Calculated properties

Calculations on a 2H-AlP(11-20) slab (5.8 Å slab) with DFT (r2SCAN) yield a conduction band minimum below the vacuum level of 4.34 eV.
With PBE+D3(BJ), we obtain for a two-dimensional crystal of In2TeSe (R3m) (1-layer) (remark: doubtful) a conduction band minimum below the vacuum level of 4.42 eV.
With DFT (PBEsol), we obtain for a (11-20) slab of LiInS2 (thickness t ≈ 8 Å (ordered-cell indices), Se substitution at the outermost S sites) a conduction band minimum below the vacuum level of 3.94 eV.
With DFT (LDA), we obtain for a two-dimensional crystal of Sb4S3Te3 (Cm) (thickness of 2 layers) a conduction band minimum below the vacuum level of 4.84 eV.
Calculations on the (100) surface of TiO2(B) (C2/m) (11.5 Å film) with PBEsol+U yield a conduction band minimum below the vacuum level of 4.20 eV. Experimentally, TiO2 (rutile, P42/mnm) has an electron affinity of 3.9 eV (approximate).
With DFT (r2SCAN), we obtain for a two-dimensional crystal of In3Ga3Se4S2 (remark: doubtful) a conduction band minimum below the vacuum level of 4.00 eV.
Calculations on a two-dimensional crystal of α-GeS (thickness of 4 layers) with DFT (r2SCAN) yield a conduction band minimum below the vacuum level of 3.58 eV. In experiments on GeS (Pnma), the electron affinity is 4.11 eV (photoemission ionisation energy minus band gap).
With DFT (LDA), we obtain for a hexagonal-diamond Ge(11-20) slab (4.0 Å film with H-terminated surfaces) a conduction band minimum below the vacuum level of 2.93 eV.
Calculations on an AgCoO2(11-20) slab (R-3m) (5.7 Å slab) with DFT (r2SCAN) yield a conduction band minimum below the vacuum level of 4.21 eV.
Calculations on a Ta2AsP(010) slab (Imm2) (3.4 Å slab) with DFT (PBE) yield a conduction band minimum below the vacuum level of 4.74 eV.
Calculations on an AgAlS2(11-20) slab (P3m1) (15.7 Å slab) with HSE06@PBE yield a conduction band minimum below the vacuum level of 3.90 eV.
Calculations on the (001) surface of Mg2ZnO3 (Immm) (4.5 Å film) with DFT (PBEsol) yield a conduction band minimum below the vacuum level of 3.59 eV.
Calculations on a corundum-type In2O3(0001) slab (4.9 Å slab) with PBEsol+D3(BJ) yield a conduction band minimum below the vacuum level of 4.44 eV. As measured, In2O3 (Ia-3) has an electron affinity of 4.5 eV.
Calculations on the (100) surface of In2Al2S5O (C2) (13.6 Å film) with DFT (PBEsol) yield a conduction band minimum below the vacuum level of 4.75 eV.
Calculations on a c-Si(111) slab (6.3 Å film with H-terminated surfaces) with DFT (r2SCAN) yield a conduction band minimum below the vacuum level of 3.40 eV.
Calculations on the (11-20) surface of Ga2Al3Sb5 (R3m) (6.6 Å film) with DFT (PBE) yield a conduction band minimum below the vacuum level of 4.70 eV.
With HSE06@PBE, we obtain for the (010) surface of InAl3N4 (Cm) (8.0 Å film) a conduction band minimum below the vacuum level of 3.48 eV.
Calculations on a SnGeSe2(11-20) slab (R3m) (6.2 Å slab) with HSE06@PBE yield a conduction band minimum below the vacuum level of 3.97 eV.
Calculations on a two-dimensional crystal of rucklidgeite (PbBi2Te4) (R-3m) (1-layer) with optB88-vdW yield a conduction band minimum below the vacuum level of 4.58 eV.
Calculations on the (110) surface of rock-salt PbSe (Fm-3m) (13.2 Å film) with hybrid DFT (HSE06) yield a conduction band minimum below the vacuum level of 3.51 eV. In experiments on PbSe (Fm-3m), the electron affinity is 4.2 eV.
With DFT (PBEsol), we obtain for the (11-20) surface of LaYO3 (P3m1) (7.6 Å film) a conduction band minimum below the vacuum level of 1.34 eV.
With PBE+D3(BJ), we obtain for a (001) slab of argutite (GeO2) (11.6 Å slab) a conduction band minimum below the vacuum level of 6.15 eV.
Calculations on the (11-20) surface of Cd3S2Se (P3m1) (8.5 Å film) with revPBE yield a conduction band minimum below the vacuum level of 4.09 eV.
Calculations on a (110) film of AlAs (about 10 Å thick, with P for the outermost As) with AM05 yield a conduction band minimum below the vacuum level of 4.57 eV.